Simulation summary

compound, symmetry, case, functional, remark, result, measured
tetragonal TiCo4Ge3, I4/mmm, -, DFT-PBEsol, -, transverse elastic wave velocity in the polycrystal 1.871 km s⁻¹; Debye characteristic temperature from elastic data 276.8 K, -
BeCdO2, Pmn21, -, BLYP, -, formation enthalpy -1.84 eV per atom, -
rhombohedral Sc2SiGeTe6, R3, -, MACE-MPA-0+D3(BJ) (machine-learned potential), -, formation enthalpy -0.66 eV per atom, -
monoclinic SnSi3Ge6, Cm, under +2.25% shear between [010] and [100], hybrid DFT (HSE06), -, calculated E_gap 0.81 eV, -
Zr3VO, Pm-3m, -, DFT (r2SCAN), -, volume 17.4 Å³/atom, -
hexagonal PtCdAg2, P-6m2, -, SevenNet-0 (machine-learned potential), -, lowest zone-center optical phonon frequency (negative if imaginary) 29.25 cm-1, -
Cu3Au-type VIr3, -, -, SG4, -, volume 13.7 Å³/atom, volume = 13.85 Å³/atom (diffraction)
monoclinic Cu2HgSiSeS2Te, Cm, "ε = -1.5% along [100], all other strain components zero", DFT (r2SCAN), without LO-TO splitting, maximum zone-center phonon frequency (no LO-TO splitting) 464 cm-1, -
monoclinic Ca3NbO4, P2/c, -, DFT (r2SCAN), -, volume 12.6 Å³/atom, -
tetragonal Sc2Zr2CoNiZn2, I4mm, -, DFT-PBEsol, -, volume 16.6 Å³/atom, -
cubic RuNiMgGa, F-43m, -, DFT-PBEsol, -, Debye characteristic temperature from elastic data 442.0 K, -
CoPtNi2, P4/mmm, -, RPA@PBEsol, doubtful: it includes the strain energy of another functional's geometry, formation enthalpy -0.09 eV per atom, -